{"formula": "orthorhombic InI", "sg": "Cmcm", "xc": "GW (G₀W₀@PBE)", "computed bandgap [eV]": 1.85}
{"formula": "cubic ZrSiO₄", "sg": "F-43m", "case": "(110) in-plane biaxial strain of -1%", "xc": "B3LYP", "computed bandgap [eV]": 6.65, "lab value": "unstrained ZrSiO4 (body-centred tetragonal, I41/amd): band gap = 6.5 eV (approximate experimental value)"}
{"formula": "antifluorite Be₂C", "case": "-1.5% [110] uniaxial strain", "xc": "HSE06@PBE", "computed bandgap [eV]": 1.84}
{"formula": "SnGeSeTe", "case": "2D form, uniaxial strain ε_xx = +0.8%, x ∥ shortest lattice vector", "xc": "HSE06@PBE", "computed bandgap [eV]": 0.85}
{"formula": "hexagonal ZrSe₂", "sg": "P6₃/mmc", "xc": "rVV10", "computed bandgap [eV]": 0.00, "lab value": "ZrSe2 (1T, P-3m1): band gap = 1.2 eV"}
{"formula": "paraelectric LiNbO₃", "xc": "r2SCAN meta-GGA", "computed bandgap [eV]": 2.91, "lab value": "LiNbO3 (R3c): optical gap = 3.7 eV (298 K)"}
{"formula": "tetragonal Hf₂Zr₃CN₄", "sg": "I4mm", "case": "-1% [110] uniaxial strain", "xc": "DFT (PBE)", "computed bandgap [eV]": 0.00}
{"formula": "trigonal ordered Sc₀.₅Ga₀.₅N", "sg": "P3m1", "case": "using the InGaN₂ cell parameters", "xc": "HSE06 hybrid DFT", "computed bandgap [eV]": 2.79}
{"formula": "monoclinic GaAlO₃", "sg": "Cm", "case": "(100) in-plane biaxial strain of +3%", "xc": "PBE0@PBE", "computed bandgap [eV]": 5.48, "lab value": "GaAlO3 (alloy, R-3c): band gap = 6.45 eV (film, XPS energy-loss onset)"}
{"formula": "beta-Zn₂P₂O₇", "case": "external pressure of 3 GPa", "xc": "HSE06@PBE", "computed bandgap [eV]": 6.10}
{"formula": "ScYO3", "sg": "R3c", "case": "-2.25% uniaxial strain along [0001], other dimensions held", "xc": "PBE0", "computed bandgap [eV]": 6.82, "lab value": "ScYO3 (phase not stated): band gap = 5.8 eV (film, co-sputtered on Ge)"}
{"formula": "HfPtS₂Se₂", "case": "2D form, biaxially strained in plane by +1.6%", "xc": "WC", "computed bandgap [eV]": 0.66}
{"formula": "monoclinic InGaCl₂Br₂", "sg": "C2/m", "xc": "DFT-LDA", "computed bandgap [eV]": 1.67}
{"formula": "NaCl-type BaS", "case": "+1% [110] uniaxial strain", "xc": "B3LYP", "computed bandgap [eV]": 3.59, "lab value": "unstrained BaS (rock salt, Fm-3m): band gap = 3.8 eV"}
{"formula": "B2 KBr", "case": "external pressure of 2 GPa", "xc": "HSE06@PBE", "computed bandgap [eV]": 5.59, "lab value": "KBr (phase not stated) at ambient pressure: band gap = 7.4 eV (single crystal, direct)"}
{"formula": "tetragonal In₄NPAs₂", "sg": "P-42m", "case": "external pressure of 1 GPa", "xc": "r2SCAN meta-GGA", "computed bandgap [eV]": 0.00}
{"formula": "laffittite (AgHgAsS₃)", "case": "(001) in-plane biaxial strain of +0.5%", "xc": "DFT (PBE)", "computed bandgap [eV]": 1.20, "lab value": "unstrained AgHgAsS3 (Cc): optical gap = 1.9 eV (at an unstated temperature)"}
{"formula": "hexagonal PdSe", "sg": "P6₃/mmc", "xc": "SCAN", "computed bandgap [eV]": 0.00, "lab value": "PdSe (B34, P42/m): band gap = 0.2 eV (polycrystal, thermal gap, n-type)"}
{"formula": "GaAlPSb", "sg": "I212121", "xc": "PBE0@PBE", "computed bandgap [eV]": 1.65}
{"formula": "cubic Li₂S", "sg": "Fm-3m", "case": "using the Li₂Se cell parameters", "xc": "PBE0", "computed bandgap [eV]": 5.15}
{"formula": "TiVCo2", "sg": "Pmm2", "case": "-1.2% biaxial strain in the (001) plane", "xc": "DFT-LDA", "computed bandgap [eV]": 0.00}
{"formula": "Ga₆TeS₂Se₃", "case": "2D form", "xc": "HSE06@PBE", "computed bandgap [eV]": 2.75}
{"formula": "K2NaScF6", "sg": "P4/mmm", "case": "P4/mmm order with 67% unlike pairs", "xc": "AM05", "computed bandgap [eV]": 5.07}
{"formula": "tetragonal VW₄GeSi₉", "sg": "I4mm", "xc": "DFT (PBE)", "computed bandgap [eV]": 0.00}
{"formula": "orthorhombic TaTiSi₄", "sg": "F222", "xc": "DFT (PBEsol)", "computed bandgap [eV]": 0.00}
{"formula": "Sn2AsF", "sg": "Pmn21", "xc": "r2SCAN meta-GGA", "computed bandgap [eV]": 0.44}
{"formula": "tetragonal Cd₃SiO₅", "sg": "P4/nmm", "case": "+1% biaxial strain in (001), no Poisson relaxation", "xc": "DFT (PBEsol)", "computed bandgap [eV]": 0.91}
{"formula": "trigonal Sc₂Ge₂Se₂S₃", "sg": "P3m1", "case": "(0001) in-plane biaxial strain of +1%", "xc": "PBEsol0", "computed bandgap [eV]": 1.91}
{"formula": "triclinic Al₇As₃PSb₃", "sg": "P1", "case": "using the Ga₇As₃PSb₃ cell parameters", "xc": "HSE06+D3(BJ)", "computed bandgap [eV]": 1.88}
{"formula": "trigonal ordered WSe₁.₅Te₀.₅", "sg": "P3m1", "case": "ordering with P3m1 symmetry, 24% of pairs unlike", "xc": "HSE06@PBE", "computed bandgap [eV]": 1.26}
{"formula": "orthorhombic Cd₄SSe₂Te", "sg": "Pmm2", "case": "under uniaxial strain of +2% in the [010] direction, other dimensions fixed", "xc": "HSE06 hybrid DFT", "computed bandgap [eV]": 1.07}
{"formula": "orthorhombic K₂AgBi", "sg": "Cmcm", "case": "-0.75% [100] uniaxial strain", "xc": "HSE06@PBE", "computed bandgap [eV]": 1.19}